First-principles data

crystal & symmetry & system & functional & remark & result & lab value \\
\hline
NbW5Mo2 & P42/mmc & - & GGA-PBEsol & - & volume 15.8 Å³/atom & - \\
Ti6NiAl & Pm-3, no. 200 & - & r²SCAN & - & density of states within about 0.2 eV of the Fermi level 1.258 states/eV per atom & - \\
Cu3Au-type Pt3Sn & - & +2% uniaxial strain along [111] & PET-OMAD-S (machine-learned potential) & - & volume 16.2 Å³/atom & unstrained Pt3Sn (Pm-3m): volume = 16.00 Å³/atom (diffraction) \\
Pd6AuCu & P4/mmm, no. 123 & +1.2% uniaxial strain along [001] & DFT-LDA & doubtful & density of states within about 0.2 eV of the Fermi level 1.061 states/eV per atom & - \\
MnAc2O4 & I4/mmm & - & HSE & - & net moment 0.67 μB/atom & - \\
Ti3Pt4Bi4 & I-42m & - & WC & - & mean electron mass 0.39 m_e & - \\
Ag2CaSiSSe3 & Cm, no. 8 & - & r²SCAN & - & lowest optical phonon at the zone centre (negative if imaginary) 15.64 cm⁻¹ & - \\
Ta2TiMo5 & I4/mmm, no. 139 & - & WC & - & theoretical band gap 0.00 eV & - \\